{"formula": "chalcopyrite AgGaSe2", "sg": "I-42d", "xc": "HSE06", "average volume per atom [Å³ per atom]": 25.1, "experimental value": "volume = 24.26 Å³/atom (diffraction)"}